With HSE06, we obtain for AuInMg2S4 (Cm) a theoretical band gap of 1.21 eV.
Calculations on Ba2H6Mg (P-3m1) with HSE06 yield a theoretical band gap of 3.89 eV.
Calculations on C3SiZr4 (P63/mmc) with r²SCAN yield a theoretical band gap of 0.00 eV.
With r²SCAN+rVV10, we obtain for In5Se5Br (Pmn21) a theoretical band gap of 0.88 eV.
With PBEsol, we obtain for AlN3Ti2V2 (P63/mmc) a theoretical band gap of 0.00 eV.
With G0W0 with spin-orbit coupling, we obtain for HfO6Pb2Zr (R3) a theoretical band gap of 4.22 eV.
With r²SCAN, we obtain for BaMg2O7Si2 (C2/c) a theoretical band gap of 5.45 eV.
With r²SCAN, we obtain for Cl2HSc2 (P-3m1) a theoretical band gap of 0.00 eV.
With HSE06, we obtain for Ba8In8O19 (Cm) a theoretical band gap of 2.54 eV.
Calculations on Al2MgO4 spinel with HSE06 yield a theoretical band gap of 7.21 eV.
With HSE06, we obtain for CuInS5Zn3 (P1) a theoretical band gap of 2.18 eV.
In the lab, CsLaTe3Zn (Cmcm) shows a band gap of 2.12 eV (orthorhombic, approximate). With G0W0 with spin-orbit coupling, we obtain for CsLaTe3Zn (Cmcm) a theoretical band gap of 2.55 eV.
As measured, Ga0.25Al0.75As (alloy, F-43m) has a band gap of 2.0 eV (300 K, indirect, Schottky barrier photoresponse). Calculations on GaAl3As4 (P-43m) with G0W0 with spin-orbit coupling yield a theoretical band gap of 2.07 eV.
Calculations on TaMn3Ni12 (P4/mmm) with r²SCAN yield a theoretical band gap of 0.00 eV.
Calculations on AsCdP (Pna21) with DD-r²SCANH with spin-orbit coupling yield a theoretical band gap of 1.89 eV.
Calculations on HfSiW (P-62m) with r²SCAN yield a theoretical band gap of 0.00 eV.
With HSE06, we obtain for Cd2GeS4 (I-4) a theoretical band gap of 2.83 eV.
With an optimally tuned hybrid with spin-orbit coupling, we obtain for BaF6Mg2 (Pnma) a theoretical band gap of 12.48 eV.
With r²SCAN, we obtain for O3Os (Fd-3m) a theoretical band gap of 0.00 eV.
When OsSSb (P21/c) is measured, the band gap is 1.2 eV (thermal gap, from data above 700 K, resistivity vs temperature). With HSE06, we obtain for OsSSb (P21/c) a theoretical band gap of 1.93 eV.
Calculations on Ag2STe2 (C2/m) with HSE06 yield a theoretical band gap of 0.00 eV.
With HSE06, we obtain for VBO4 (I-4) a theoretical band gap of 4.50 eV.
With r²SCANh, we obtain for BaSr3Zr4O12 (I4mm) a theoretical band gap of 4.66 eV.
Experiment gives N2SZr2 (P63/mmc) an optical gap of 2.9 eV (film, nanostructure, 99 nm, ellipsometry). With HSE06, we obtain for N2SZr2 (P63/mmc) a theoretical band gap of 1.43 eV.